Calculated properties

Compound, System, Theory, Result, experiment
hexagonal MgB2, uniaxial strain ∥ [11-20]: -1%, GGA-PBEsol, "density of states within about 0.2 eV of the Fermi level 0.230 states/eV per atom; mean Fermi velocity 8.523 10⁵ m/s; Drude plasma energy (mean over directions) 7.146 eV; resistivity times mean free path, ρλ (mean over directions) 8.892 10⁻¹⁶ Ω m²; energy relative to the unstrained cell 1.161 meV/atom; uniaxial stress, positive in tension -4.188 GPa", "unstrained MgB2 (P6/mmm): plasma energy = 6.3 eV (in the basal plane, 295 K, ellipsometry and reflectivity)"
fcc Cu, -, GGA-PBEsol, elastic Debye temperature 378.6 K, Debye temperature = 343 K (fcc)